According to DFT-r2SCAN, KYF<sub>4</sub> (space group P4/mmm) has a mean electron effective mass of 0.70 electron masses.
According to DD-r²SCANH, ZrGeO<sub>4</sub> (space group Cmmm) has a computed smallest direct gap of 3.846 eV.
At the RS-DDH level, BaZrN<sub>2</sub> (space group I-42d) shows a computed smallest direct gap of 3.299 eV. As measured, BaZrN2 (P4/nmm) has a smallest direct gap of 1.99 eV (298 K, diffuse reflectance).
According to HSE12s, Zr<sub>2</sub>ZnN (space group P6<sub>3</sub>/mmc) has a density of states within about 0.2 eV of the Fermi level of 0.332 states/eV per atom.
According to PBEsol+D3, BaAu<sub>2</sub>AgZn<sub>2</sub> (space group P-3m1) has a volume of 20.9 Å³ per atom.
According to DFT-r2SCAN, TaAlPt<sub>3</sub> (space group Cmcm) has a lowest optical phonon at the zone centre (negative if imaginary) of -28.62 cm⁻¹.
At the DFT-PBEsol level, Ta<sub>5</sub>Mo (space group P-1) shows a density of states within about 0.4 eV of the Fermi level of 1.104 states/eV per atom.
At the GFN1-xTB (tight binding) level, 3R-WS<sub>2</sub> (space group R3m) (under uniaxial strain of +2.4% in the [11-20] direction) (remark: doubtful: it relaxed to a cell whose proportions differ from the given one's by over 8%) shows an energy relative to the unstrained cell of 5.569 meV/atom and a uniaxial stress, positive in tension of 4.255 GPa.
According to optPBE-vdW, MgAuIn (space group F-43m) (remark: without LO-TO splitting) has a highest zone-center phonon frequency of 191 cm⁻¹.
According to DFT-r2SCAN, Ag<sub>2</sub>In<sub>2</sub>SSe<sub>3</sub> (space group C2) has a hole mass (harmonic mean over directions) of 0.212 m_e.
At the DFT-PBEsol level, Y<sub>2</sub>In (space group P6<sub>3</sub>/mmc) (under uniaxial strain of +2.4% in the [1-100] direction) shows a density of states within about 0.2 eV of the Fermi level of 1.345 states/eV per atom, an energy relative to the unstrained cell of 2.007 meV/atom and a uniaxial stress, positive in tension of 1.042 GPa.
According to DFT-r2SCAN, SnGe<sub>2</sub>C (space group R3m) has a density of states within about 0.2 eV of the Fermi level of 0.043 states/eV per atom.
At the PET-OMAD-S (machine-learned potential) level, CaMg3Te4 (space group Pm-3m) shows a formation energy of -1.00 eV per atom.
According to DFT-PBEsol, Ag<sub>8</sub>Al (space group I4/mmm) has a volume of 16.5 Å³ per atom.
At the DFT-PBEsol level, CaAl2S4 (space group I422) (remark: without LO-TO splitting) shows a highest zone-center phonon frequency of 507 cm⁻¹.
At the DFT-HSE06 level, TiNi<sub>3</sub> (space group Fmmm) shows a volume of 11.4 Å³ per atom. In the lab, TiNi3 (P63/mmc) shows a volume of 11.67 Å³/atom (diffraction).
According to DFT-PBEsol, Ra2LaRuO6 (space group Fm-3m) (remark: not the ground state) has a bulk modulus of 134 GPa.
At the DD-r²SCANH+SOC level, Ba<sub>4</sub>Ge<sub>3</sub>O<sub>10</sub> (space group I4/mmm) shows a computed smallest direct gap of 2.860 eV.
At the MS-PBEl level, Ta<sub>4</sub>Ru<sub>3</sub> (space group P6/mmm) shows a volume of 16.2 Å³ per atom.
According to MACE-MPA-0 (machine-learned potential), InSbO<sub>2</sub> (space group R-3m) has a volume of 16.5 Å³ per atom.
According to MACE-MPA-0 (machine-learned potential), PbSn3Te3Se (space group Amm2) has a volume of 32.3 Å³ per atom.
At the DFT-HSE06 level, Ba<sub>2</sub>ScO<sub>3</sub>F (space group P4/nmm) shows a volume of 16.7 Å³ per atom.
At the MACE-MPA-0+D3(BJ) (machine-learned potential) level, t-ZrO<sub>2</sub> shows a volume of 11.5 Å³ per atom. As measured, it has a volume of 11.13 Å³/atom (diffraction).
At the DFT-PBEsol level, InGa<sub>2</sub>N<sub>2</sub>As (space group P3m1) ((10-10) in-plane biaxial strain of +3.6%) (remark: without LO-TO splitting) shows a highest zone-center phonon frequency of 587 cm⁻¹.